Computed values

[PBEsol] Mo4NbTi [Cmmm]: D(E) averaged from about 0.2 eV below to about 0.2 eV above E_F = 0.582 states/eV per atom, isotropic shear modulus μ (Hill approximation) = 102.4 GPa, VRH Young's modulus = 267.5 GPa, ν_H = 0.306, polycrystalline longitudinal sound velocity = 6.280 km s⁻¹, polycrystalline transverse sound velocity = 3.322 km s⁻¹
[HSE06] AsAuIn2Te2 [I-4m2]: formation energy = -0.34 eV per atom
[PBEsol] HfInS [P4/nmm]: D(E) averaged from about 0.2 eV below to about 0.2 eV above E_F = 0.377 states/eV per atom, ħω_p (directional average) = 4.676 eV, ab-plane unscreened plasma frequency = 5.477 eV, ω_p ∥ c = 2.369 eV, direction-averaged resistivity scaling figure of merit (ρ_0λ) = 16.18 10⁻¹⁶ Ω m², ρλ perpendicular to the c-axis = 12.64 10⁻¹⁶ Ω m²
[TM] B6MoSc2 [P6/mmm]: volume per atom = 9.2 Å^3/atom
[vdW-DF-cx] Al3BN2P2 [P3m1]: D(E) averaged from about 0.2 eV below to about 0.2 eV above E_F = 0.061 states/eV per atom
[HSE06] Ag2GaGeSr [I4mm] (remark: without LO-TO splitting): highest optical phonon frequency at Γ = 203 cm⁻¹
[r2SCAN+rVV10] NiRhZn4 [I4/mmm]: D(E) averaged from about 0.2 eV below to about 0.2 eV above E_F = 0.348 states/eV per atom, ħω_p (directional average) = 6.164 eV, ab-plane unscreened plasma frequency = 6.755 eV, ω_p ∥ c = 4.769 eV, direction-averaged resistivity scaling figure of merit (ρ_0λ) = 10.85 10⁻¹⁶ Ω m², ρλ perpendicular to the c-axis = 9.176 10⁻¹⁶ Ω m²
[r2SCAN] Cu5Sn [C2/m]: lowest zone-centre optic mode frequency (negative when imaginary) = 85.35 cm⁻¹
[OFR2] CdCl6RbSb [P312] (remark: doubtful): hole effective mass (harmonic mean over directions) = 7.877 m_e
[mBEEF] ordered W0.8Mo0.2 [Fmmm], +2.4% [010] uniaxial strain: D(E) averaged from about 0.2 eV below to about 0.2 eV above E_F = 0.489 states/eV per atom
[HISS] Au3Sb2Sn [Fmmm]: D(E) averaged from about 0.4 eV below to about 0.4 eV above E_F = 0.363 states/eV per atom
[r2SCAN] ZnSe (zinc selenide), +1.5% [110] uniaxial strain: D_calc = 5.241 g/cc, mean nearest-neighbour distance = 2.454 angstrom, shortest Se–neighbor distance in the first coordination shell = 2.454 angstrom, longest Se bond length in the first coordination shell = 2.463 angstrom, strain averaged over the two transverse directions = -0.439 %; vs expt.: unstrained ZnSe (F-43m): density 5.27 g/cm³ (300 K)
[HSE06] Mo3Rh [Immm] (remark: without LO-TO splitting): highest optical phonon frequency at Γ = 234 cm⁻¹
[LDA] ordered MgSi0.5Ge0.5As2 [I-4]: volume per atom = 23.3 Å^3/atom
[PET-OMAD-S (machine-learned potential)] IrSbS [Pca21]: formation energy = -0.53 eV per atom
[MACE-MPA-0+D3(BJ) (machine-learned potential)] ordered CaZn1.5Cd0.5Se2Te [P1]: volume per atom = 26.2 Å^3/atom
[HSE06] MnAl (manganese aluminum) [Pm-3m], +1.6% biaxial strain in (110), no Poisson relaxation: calculated energy gap = 0.00 eV
[PET-OMat-S (machine-learned potential)] ScTi2Zn6 [P6/mmm]: lowest zone-centre optic mode frequency (negative when imaginary) = 88.34 cm⁻¹
[HSE06] AlBi3Ga3P [Pmm2]: D(E) averaged from about 0.4 eV below to about 0.4 eV above E_F = 0.028 states/eV per atom
[WC] ScAu2Si2 [I4/mmm]: calculated energy gap = 0.00 eV
[PBEsol] GaIn2Zr [I4/mmm]: bulk elastic modulus = 96 GPa
[LDA] CaAl2S4 (calcium thioaluminate) [R-3m], +3% [1-100]/[0001] shear strain: calculated energy gap = 1.42 eV; vs expt.: unstrained CaAl2S4 (Fddd): band gap 4.63 eV (single crystal, 300 K, optical energy gap)
[LDA] C3SeZn3 [P-6m2]: calculated energy gap = 0.00 eV
[r2SCAN] AgCuMgSnTe4 [I-4], -1% uniaxial strain along [001]: lowest zone-centre optic mode frequency (negative when imaginary) = 37.47 cm⁻¹